Simulation summary

WMoN2 in P3m1 was studied in PW91, where its density of states within about 0.2 eV of the Fermi energy equals 0.646 states/eV per atom.
IrPtGe2 in Pmn21 was studied in rev-vdW-DF2, where its density of states within about 0.4 eV of the Fermi energy equals 0.186 states/eV per atom.
Within LDA, In-site Mg (site 2 of 2) in ordered In0.75Ga0.25P in Pmm2 (+1.5% biaxial strain in the (001) plane, 1/12 doping) is found to have a calculated largest energy gap near the Fermi level of 0.692 eV and a calculated energy of the lowest unoccupied state relative to the highest occupied state of 0.000 eV. When In0.75Ga0.25P (P63mc) is measured, the band gap is 1.6 eV (nanostructure, 10 K, photoluminescence assigned to band-to-band emission).
Se substituting for P in a sheet of Zn2PBr (25% Se) was studied in r2SCAN (remark: doubtful), where its calculated largest energy gap near the Fermi level equals 1.246 eV.